When chalcopyrite ZnSnN$_2$ (temperature: 300) is calculated with r2SCAN+rVV10, the phonon thermal conductivity κ$_{ph}$ in the direction where it is highest, from the Boltzmann equation with r2SCAN at 300 K is 54.79 W/mK, the isotropic average of the lattice thermal conductivity tensor at 300 K without isotopic disorder (phonon Boltzmann equation, r2SCAN meta-GGA) is 59.44 W/mK, the relative weight of four-phonon processes in the scattering of heat-conducting phonons at 300 K (r2SCAN Boltzmann transport) is 5.5 %, the mean free path above which phonons carry half of the heat at 300 K (Boltzmann transport, r²SCAN) is 190.0 nm, the lattice thermal conductivity κ$_a$ at 300 K from r2SCAN BTE calculations is 49.12 W/mK and the component of the lattice thermal conductivity tensor along b at 300 K (DFT-r2SCAN, BTE) is 49.12 W/mK.
We ran r2SCAN on sillimanite (Al$_2$SiO$_5$) (Pnma) (temperature: 300) and found that its phonon thermal conductivity κ$_{ph}$ in the direction where it is highest, from the Boltzmann equation with r2SCAN at 300 K is 28.50 W/mK, its isotropic average of the lattice thermal conductivity tensor at 300 K without isotopic disorder (phonon Boltzmann equation, r2SCAN meta-GGA) is 18.76 W/mK, its relative weight of four-phonon processes in the scattering of heat-conducting phonons at 300 K (r2SCAN Boltzmann transport) is 8.9 %, its mean free path above which phonons carry half of the heat at 300 K (Boltzmann transport, r²SCAN) is 50.0 nm, its lattice thermal conductivity κ$_a$ at 300 K from r2SCAN BTE calculations is 13.12 W/mK and its component of the lattice thermal conductivity tensor along b at 300 K (DFT-r2SCAN, BTE) is 14.09 W/mK. Experimentally, it has a thermal conductivity of 9.1 W/(m K) (sillimanite, dense, approximate).
We ran r2SCAN on hexagonal ZrPtGe (P6$_3$mc) (temperature: 300) and found that its phonon thermal conductivity κ$_{ph}$ in the direction where it is highest, from the Boltzmann equation with r2SCAN at 300 K is 7.76 W/mK, its isotropic average of the lattice thermal conductivity tensor at 300 K without isotopic disorder (phonon Boltzmann equation, r2SCAN meta-GGA) is 6.94 W/mK, its relative weight of four-phonon processes in the scattering of heat-conducting phonons at 300 K (r2SCAN Boltzmann transport) is 4.0 %, its mean free path above which phonons carry half of the heat at 300 K (Boltzmann transport, r²SCAN) is 53.3 nm, its lattice thermal conductivity κ$_a$ at 300 K from r2SCAN BTE calculations is 7.76 W/mK and its component of the lattice thermal conductivity tensor along b at 300 K (DFT-r2SCAN, BTE) is 7.76 W/mK.
When monoclinic Cs$_3$K$_3$Pd$_2$PtC$_6$ (Cm) (temperature: 300) is calculated with r2SCAN, the phonon thermal conductivity κ$_{ph}$ in the direction where it is highest, from the Boltzmann equation with r2SCAN at 300 K is 4.86 W/mK, the isotropic average of the lattice thermal conductivity tensor at 300 K without isotopic disorder (phonon Boltzmann equation, r2SCAN meta-GGA) is 2.12 W/mK, the relative weight of four-phonon processes in the scattering of heat-conducting phonons at 300 K (r2SCAN Boltzmann transport) is 20.8 %, the mean free path above which phonons carry half of the heat at 300 K (Boltzmann transport, r²SCAN) is 7.7 nm, the lattice thermal conductivity κ$_a$ at 300 K from r2SCAN BTE calculations is 1.73 W/mK and the component of the lattice thermal conductivity tensor along b at 300 K (DFT-r2SCAN, BTE) is 0.71 W/mK.
We ran r2SCAN+rVV10 on orthorhombic Cs$_3$SbTe$_4$ (Pnma) (temperature: 300) and found that its phonon thermal conductivity κ$_{ph}$ in the direction where it is highest, from the Boltzmann equation with r2SCAN at 300 K is 0.28 W/mK, its isotropic average of the lattice thermal conductivity tensor at 300 K without isotopic disorder (phonon Boltzmann equation, r2SCAN meta-GGA) is 0.24 W/mK, its relative weight of four-phonon processes in the scattering of heat-conducting phonons at 300 K (r2SCAN Boltzmann transport) is 19.6 %, its mean free path above which phonons carry half of the heat at 300 K (Boltzmann transport, r²SCAN) is 7.2 nm, its lattice thermal conductivity κ$_a$ at 300 K from r2SCAN BTE calculations is 0.24 W/mK and its component of the lattice thermal conductivity tensor along b at 300 K (DFT-r2SCAN, BTE) is 0.28 W/mK.
We ran r2SCAN+rVV10 on monoclinic Cs$_2$CdGeSe$_4$ (C2/c) (temperature: 300) and found that its phonon thermal conductivity κ$_{ph}$ in the direction where it is highest, from the Boltzmann equation with r2SCAN at 300 K is 0.30 W/mK, its isotropic average of the lattice thermal conductivity tensor at 300 K without isotopic disorder (phonon Boltzmann equation, r2SCAN meta-GGA) is 0.29 W/mK, its relative weight of four-phonon processes in the scattering of heat-conducting phonons at 300 K (r2SCAN Boltzmann transport) is 23.7 %, its mean free path above which phonons carry half of the heat at 300 K (Boltzmann transport, r²SCAN) is 13.1 nm, its lattice thermal conductivity κ$_a$ at 300 K from r2SCAN BTE calculations is 0.30 W/mK and its component of the lattice thermal conductivity tensor along b at 300 K (DFT-r2SCAN, BTE) is 0.29 W/mK.
When Ba2SrO3 (Immm) is calculated with r2SCAN, the phonon thermal conductivity κ$_{ph}$ in the direction where it is highest, from the Boltzmann equation with r2SCAN at 300 K is 2.97 W/mK.
We ran r2SCAN on monoclinic Cu$_2$ZnGeTe$_4$ (Pc) (temperature: 300) and found that its phonon thermal conductivity κ$_{ph}$ in the direction where it is highest, from the Boltzmann equation with r2SCAN at 300 K is 7.90 W/mK, its isotropic average of the lattice thermal conductivity tensor at 300 K without isotopic disorder (phonon Boltzmann equation, r2SCAN meta-GGA) is 7.86 W/mK, its relative weight of four-phonon processes in the scattering of heat-conducting phonons at 300 K (r2SCAN Boltzmann transport) is 15.4 %, its mean free path above which phonons carry half of the heat at 300 K (Boltzmann transport, r²SCAN) is 146.5 nm, its lattice thermal conductivity κ$_a$ at 300 K from r2SCAN BTE calculations is 7.79 W/mK and its component of the lattice thermal conductivity tensor along b at 300 K (DFT-r2SCAN, BTE) is 7.42 W/mK. Experiment gives Cu2ZnGeTe4 (I-4) a thermal conductivity of 3.8 W/(m K) (295 K, less the electrons' part, lattice part).
When monoclinic AgMg$_2$InSe$_4$ (Cm) is calculated with r2SCAN+rVV10, the phonon thermal conductivity κ$_{ph}$ in the direction where it is highest, from the Boltzmann equation with r2SCAN at 300 K is 1.50 W/mK.
We ran r2SCAN on cubic SnTe (P2$_1$3) (temperature: 300) and found that its phonon thermal conductivity κ$_{ph}$ in the direction where it is highest, from the Boltzmann equation with r2SCAN at 300 K is 0.42 W/mK, its isotropic average of the lattice thermal conductivity tensor at 300 K without isotopic disorder (phonon Boltzmann equation, r2SCAN meta-GGA) is 0.43 W/mK, its relative weight of four-phonon processes in the scattering of heat-conducting phonons at 300 K (r2SCAN Boltzmann transport) is 11.5 %, its mean free path above which phonons carry half of the heat at 300 K (Boltzmann transport, r²SCAN) is 21.4 nm, its lattice thermal conductivity κ$_a$ at 300 K from r2SCAN BTE calculations is 0.42 W/mK and its component of the lattice thermal conductivity tensor along b at 300 K (DFT-r2SCAN, BTE) is 0.42 W/mK. In the lab, SnTe (Fm-3m) shows a thermal conductivity of 9.1 W/(m K) (300 K).
When orthorhombic TlBiS$_4$ (Ibca) (temperature: 300) is calculated with r2SCAN+rVV10, the phonon thermal conductivity κ$_{ph}$ in the direction where it is highest, from the Boltzmann equation with r2SCAN at 300 K is 0.98 W/mK, the isotropic average of the lattice thermal conductivity tensor at 300 K without isotopic disorder (phonon Boltzmann equation, r2SCAN meta-GGA) is 0.80 W/mK, the relative weight of four-phonon processes in the scattering of heat-conducting phonons at 300 K (r2SCAN Boltzmann transport) is 14.0 %, the mean free path above which phonons carry half of the heat at 300 K (Boltzmann transport, r²SCAN) is 5.5 nm, the lattice thermal conductivity κ$_a$ at 300 K from r2SCAN BTE calculations is 0.88 W/mK and the component of the lattice thermal conductivity tensor along b at 300 K (DFT-r2SCAN, BTE) is 0.98 W/mK.
We ran r2SCAN+rVV10 on monoclinic Cs$_3$AlSb$_2$ (P2$_1$/c) (temperature: 300) and found that its phonon thermal conductivity κ$_{ph}$ in the direction where it is highest, from the Boltzmann equation with r2SCAN at 300 K is 0.32 W/mK, its isotropic average of the lattice thermal conductivity tensor at 300 K without isotopic disorder (phonon Boltzmann equation, r2SCAN meta-GGA) is 0.28 W/mK, its relative weight of four-phonon processes in the scattering of heat-conducting phonons at 300 K (r2SCAN Boltzmann transport) is 13.2 %, its mean free path above which phonons carry half of the heat at 300 K (Boltzmann transport, r²SCAN) is 9.8 nm, its lattice thermal conductivity κ$_a$ at 300 K from r2SCAN BTE calculations is 0.32 W/mK and its component of the lattice thermal conductivity tensor along b at 300 K (DFT-r2SCAN, BTE) is 0.25 W/mK.
We ran r2SCAN on triclinic K$_4$SnO$_4$ (P$\bar{1}$) (temperature: 300) and found that its phonon thermal conductivity κ$_{ph}$ in the direction where it is highest, from the Boltzmann equation with r2SCAN at 300 K is 1.48 W/mK, its isotropic average of the lattice thermal conductivity tensor at 300 K without isotopic disorder (phonon Boltzmann equation, r2SCAN meta-GGA) is 1.27 W/mK, its relative weight of four-phonon processes in the scattering of heat-conducting phonons at 300 K (r2SCAN Boltzmann transport) is 15.0 %, its mean free path above which phonons carry half of the heat at 300 K (Boltzmann transport, r²SCAN) is 11.1 nm, its lattice thermal conductivity κ$_a$ at 300 K from r2SCAN BTE calculations is 1.19 W/mK and its component of the lattice thermal conductivity tensor along b at 300 K (DFT-r2SCAN, BTE) is 1.38 W/mK.
When tetragonal Ag$_2$InGaTe$_4$ (I$\bar{4}$) (temperature: 300) is calculated with r2SCAN+rVV10, the phonon thermal conductivity κ$_{ph}$ in the direction where it is highest, from the Boltzmann equation with r2SCAN at 300 K is 1.48 W/mK, the isotropic average of the lattice thermal conductivity tensor at 300 K without isotopic disorder (phonon Boltzmann equation, r2SCAN meta-GGA) is 1.47 W/mK, the relative weight of four-phonon processes in the scattering of heat-conducting phonons at 300 K (r2SCAN Boltzmann transport) is 28.2 %, the mean free path above which phonons carry half of the heat at 300 K (Boltzmann transport, r²SCAN) is 74.7 nm, the lattice thermal conductivity κ$_a$ at 300 K from r2SCAN BTE calculations is 1.48 W/mK and the component of the lattice thermal conductivity tensor along b at 300 K (DFT-r2SCAN, BTE) is 1.48 W/mK.
When monoclinic SrLaMgTaO$_6$ (Pc) is calculated with r2SCAN, the phonon thermal conductivity κ$_{ph}$ in the direction where it is highest, from the Boltzmann equation with r2SCAN at 300 K is 3.76 W/mK.
We ran r2SCAN+rVV10 on tetragonal Ag$_2$MgGeTe$_4$ (I$\bar{4}$2m) (temperature: 300) and found that its phonon thermal conductivity κ$_{ph}$ in the direction where it is highest, from the Boltzmann equation with r2SCAN at 300 K is 1.00 W/mK, its isotropic average of the lattice thermal conductivity tensor at 300 K without isotopic disorder (phonon Boltzmann equation, r2SCAN meta-GGA) is 0.90 W/mK, its relative weight of four-phonon processes in the scattering of heat-conducting phonons at 300 K (r2SCAN Boltzmann transport) is 27.0 %, its mean free path above which phonons carry half of the heat at 300 K (Boltzmann transport, r²SCAN) is 10.6 nm, its lattice thermal conductivity κ$_a$ at 300 K from r2SCAN BTE calculations is 1.00 W/mK and its component of the lattice thermal conductivity tensor along b at 300 K (DFT-r2SCAN, BTE) is 1.00 W/mK.